r²SCAN gives YCu5Si3 (Pnma) an energy of formation of -0.33 eV/atom.
HSE gives double perovskite Ba2ScTaO6 (Fm-3m) a computed least direct gap of 4.68 eV and a computed band gap with spin-orbit coupling of 4.61 eV. Measurements on it find a band gap of 4.66 eV (powder, diffuse reflectance).
RPBE predicts that Pd8Au2Tl (C2/m) has an adsorption energy of H by RPBE of -0.49 eV, an adsorption energy of S by RPBE of -1.268 eV and an adsorption energy of H less that of S by RPBE of 0.78 eV.
HSE gives ZnHfN2 (Pna21) a computed band gap of 3.69 eV.
diffusion Monte Carlo on cohesion (with LDA's fixed nodes) gives ZrGeO3 (R-3) a cohesive energy by diffusion Monte Carlo of 6.21 eV per atom.
r²SCAN predicts that Sc2Au2Sn (P4/mbm) has a volume of 20.4 Å³/atom.
r²SCAN predicts that the (001) facet of ordered MgIn0.25Al0.75CrS4 (P2/m) has a surface energy of 0.69 J/m2.
r²SCAN gives Rb2HfF6 (P-3m1) an energy of formation of -3.70 eV/atom.
GLLB-SC predicts that As16S17 (P1) has a computed excess of the least direct gap over the band gap in GLLB-SC of 0.00 eV.
r²SCAN predicts that Fe5CoGa2 (P-4m2) has a net moment of 1.77 μB/atom.
r²SCAN predicts that Lu2CdS4 (Fd-3m) has a density of 5.80 g/cm³, an energy above competing phases of -23 meV/atom and a cohesive energy of 4.99 eV/atom. In experiments on it, the density is 5.91 g/cm³ (spinel, X-ray density).
r²SCAN predicts that spinel MgFe2O4 has an energy of formation of -2.00 eV/atom. When it is measured, the formation enthalpy is -1427.7 kJ/mol, or -2.1139 eV/atom (298 K).